- (11-20)-oriented RbLi2H3 surface in #164, film thickness 8.3 Å: hybrid DFT (HSE06) (remark: doubtful: the cells may differ in a second way, such as a distortion that only some of them made, so their differences needn't come from the stated change) theoretical minimum direct band gap 3.349 eV
- Zn2SeS in P-4m2, P substituting for S, 1 in 8: DFT (r2SCAN) lattice parameter a 3.908 Å, c-axis lattice parameter 5.523 Å, mean distance between the dopant and its 4 nearest neighbours 2.304 Å, relative variation of the volume per atom 0.014 %
- (10-10)-oriented 2H-aluminum phosphide surface, film thickness 16.7 Å: optB88-vdW (remark: doubtful: it includes the strain energy of another functional's geometry) surface energy 1.01 J/m²
- (0001)-oriented hexagonal close-packed nickel surface, film thickness 4.1 Å: DFT (PBE) E_vac − EF 5.02 eV; vs experiment: Ni (Fm-3m): work function 5.01 eV (outgassed surface, photoelectric threshold)
- Si2CGe in #115, nitrogen substitutional on carbon, sublattice concentration 1/8: DFT (PBEsol) lattice parameter a 3.452 Å, c-axis lattice parameter 5.008 Å, mean distance between the dopant and its 4 nearest neighbours 1.993 Å, relative variation of the volume per atom 0.161 %
- CaZnC2O6 in R-3, Al substituting for C, 1 in 8: DFT (PBEsol) energy of substitution 0.09 eV
- lanthanum monoselenide, slab cut parallel to the (001) plane, approximately 9 Å thick, with Gd on the outermost La sites: PW91 highest spin moment of any atom 6.751 μ_B
- 1T-hafnium diselenide in #164, atomically thin sheet, 4 ML: PBE+D3(BJ) electron affinity 5.08 eV
- MgMnMo2N4 in P-3m1: DFT (r2SCAN) ΔEf -0.77 eV per atom
- ordered GaSe0.75S0.25 in #8, atomically thin sheet, 2 ML: rVV10 hole effective mass (harmonic mean over directions) 1.965 m_0
- zabuyelite (lithium carbonate): RPBE theoretical VBM–CBM gap 5.20 eV; vs experiment: optical gap 7.5 eV (roughly, between 7.1 and 7.6 eV by the onset's assumed shape, at 295 K, by reflection electron energy loss spectroscopy)
- ordered WSe0.25S1.75, neutral sulfur vacancy (site 3 of 3) in a sheet, simulation box of 36 atoms: DFT (PBE) (remark: doubtful) electron affinity 4.21 eV
- (100)-oriented orthorhombic osmium diboride surface in #59, film thickness 5.8 Å: DFT (PBE) surface energy 2.41 J/m²
- IGZO in #160, phosphorus substitutional on oxygen (next to 1 Ga and 3 In), sublattice concentration 1/16: DFT (PBE) (remark: doubtful) total magnetic moment per cell 1 μ_B
- Co3Cu in #221: TPSS (remark: doubtful: it includes the strain energy of another functional's geometry) mixing enthalpy (reference states: Cu and Co, both in space group Fm-3m) 101.9 meV atom⁻¹
- (110)-oriented mercury telluride surface in #216, film thickness 11.8 Å: DFT (LDA) (remark: doubtful: it includes the strain energy of another functional's geometry) surface energy 0.26 J/m²
- (010)-oriented CoNiGe2 surface in #31, film thickness 5.3 Å: DFT (LDA) (remark: doubtful: it includes the strain energy of another functional's geometry) surface energy 2.57 J/m²
- ordered Bi2Se0.5Te2.5, atomically thin sheet: DFT (PBEsol) electron affinity 4.56 eV
- In5GaP6 in #115, neutral indium vacancy (site 3 of 3), simulation box of 24 atoms: HSEsol (remark: doubtful) theoretical widest gap in the density of states around EF 1.111 eV, total magnetic moment per cell 0.252 μ_B, highest spin moment of any atom 0.029 μ_B
- SnSiGeC in Pmm2: MACE-MPA-0 (machine-learned potential) V/N 18.1 Å^3/atom
- InTe in P63/mmc, sheet, 3 layers: r2SCAN+rVV10 electron affinity 4.18 eV
- InGa3As3Sb in Cm, (010) surface, 10.4 Å film: DFT (r2SCAN) ionization potential (IP) 5.04 eV
- ordered In0.75Ga0.25Se in #11: PBE+D3(BJ) average spacing between adjacent layers 8.285 Å
- (11-20)-oriented NbVC surface in #156, film thickness 4.5 Å: WC N(E) within ~0.2 eV of EF 0.871 states/eV per atom
- ordered Ga0.5Al0.5As in #156: DFT (PBE) (remark: doubtful: it includes the strain energy of another functional's geometry) ΔEf -0.40 eV per atom
- Cs3KSe6 in Cm: PET-MAD-S 1.6 (machine-learned potential) ΔEf -0.98 eV per atom
- (10-10)-oriented 2H-zinc sulfide surface, film thickness 13.3 Å: DFT (PBEsol) (remark: doubtful: it includes the strain energy of another functional's geometry) surface energy 0.47 J/m²
- tantalum disilicide in #153, neutral tantalum vacancy, simulation box of 27 atoms: DFT (r2SCAN) average outward breathing displacement of the defect's nearest neighbours -0.074 Å, maximum host-atom displacement Δr_max 0.170 Å
- SnSb2Se2Te2, atomically thin sheet: DFT (PBE) (remark: doubtful) electron affinity 4.77 eV
- HfZrVSe6 in #156, atomically thin sheet, 1L: DFT (LDA) N(E) within ~0.2 eV of EF 0.690 states/eV per atom, electron spin polarization in an energy window around EF 37.79 %, highest spin moment of any atom 1.834 μ_B
- ordered InAs0.5Sb0.5 in #166, neutral arsenic antisite on the antimony site, simulation box of 28 atoms: DFT (PBE) N(E) within ~0.4 eV of EF 0.534 states/eV per atom
- alpha-molybdenum trichloride, atomically thin sheet, 1L: DFT (LDA) net magnetization 0.00 μB per atom